{"formula": "trigonal AlB₅N₅P", "sg": "P3m1", "xc": "rev-vdW-DF2", "mean density of states in a window of roughly ±0.4 eV centred on E_F [states/eV per atom]": 0.154}
{"formula": "tetragonal Zr₂N₂O", "sg": "I4/mmm", "case": "at a pressure of 4.5 GPa", "xc": "PBEsol", "length of lattice vector a [Å]": 3.946, "c-axis length [Å]": 10.97, "crystallographic density D_x [g cm⁻³]": 4.403, "average nearest-neighbor distance [Å]": 2.018, "average distance from the Zr site to its 5 nearest neighbors [Å]": 2.092}
{"formula": "InSb", "xc": "PBEsol", "bulk modulus [GPa]": 43, "measured": "bulk modulus 47 GPa (zincblende)"}
{"formula": "orthorhombic ordered InCl₀.₅I₀.₅", "sg": "Amm2", "xc": "GLLB-SC", "electron effective mass m* [m_e]": 0.30}
{"formula": "theta-Al2O3", "sg": "C2/m", "case": "-1.5% biaxial strain in the (001) plane", "xc": "LDA", "electron effective mass m* [m_e]": 0.44}
{"formula": "NaPF4", "sg": "R-3m", "xc": "LDA", "remark": "without LO-TO splitting", "highest optical phonon frequency at Γ [cm⁻¹]": 459}
{"formula": "monoclinic In₃AlP₂As₂", "sg": "Cm", "case": "(001) plane strained biaxially by -2%", "xc": "PBEsol", "hole effective mass m_h* harmonically averaged over directions [m_e]": 0.114, "E_strained − E_unstrained [meV/atom]": 7.002, "average in-plane stress (tensile positive) [GPa]": -2.231}
{"formula": "trigonal Ga₃Sc₂InN₆", "sg": "P3m1", "xc": "HSE06", "computed band gap E_g [eV]": 1.81}
{"formula": "cubic PbCaFeTaO₆", "sg": "F4̄3m", "case": "at a pressure of 12 GPa", "xc": "LAK", "magnetic moment [μB per atom]": 0.24}
{"formula": "NbSiCSn", "sg": "Pmm2", "xc": "PBEsol", "mean density of states in a window of roughly ±0.2 eV centred on E_F [states/eV per atom]": 0.618, "average Fermi velocity [10⁵ m/s]": 3.420}
{"formula": "rock-salt PbTe", "sg": "Fm-3m", "xc": "PBE", "cell volume per atom [Å3/atom]": 35.5, "measured": "volume 33.90 Å³/atom (diffraction)"}
{"formula": "Pb6C5Ge", "sg": "Pmm2", "xc": "r²SCAN", "computed band gap E_g [eV]": 0.00}
{"formula": "Ge2S3Se", "case": "sheet", "xc": "r²SCAN", "remark": "doubtful", "EA [eV]": 5.64}
{"formula": "HfN", "sg": "P-6m2", "xc": "PET-OMAD-S (machine-learned potential)", "Hill-averaged shear modulus G_H [GPa]": 135.6, "Hill-averaged Young's modulus [GPa]": 343.8, "elastic modulus C11 [GPa]": 447.4, "elastic modulus C12 [GPa]": 139.9, "elastic modulus C13 [GPa]": 112.7, "elastic modulus C33 [GPa]": 614.4, "measured": "HfN (cubic, Fm-3m): shear modulus 202 GPa; HfN (rock salt, Fm-3m): Young's modulus 498 GPa (orientation average from single-crystal elastic constants)"}
{"formula": "Si2N2O", "sg": "Cmc21", "case": "-1.5% biaxial strain in the (001) plane", "xc": "PBEsol", "lowest zone-center optical phonon frequency (negative if imaginary) [cm⁻¹]": 188.5, "average electronic part of the relative permittivity": 3.415, "zero-frequency electronic refractive index (directional average)": 1.848, "measured": "unstrained Si2N2O (sinoite, Cmc21): refractive index 1.855 (at 589 nm, middle principal value)"}
{"formula": "orthorhombic BaSrHfSnO₆", "sg": "Pmmm", "case": "+1.6% [010] uniaxial strain, lateral dimensions fixed", "xc": "LDA", "remark": "doubtful", "hole effective mass m_h* harmonically averaged over directions [m_e]": 1.155}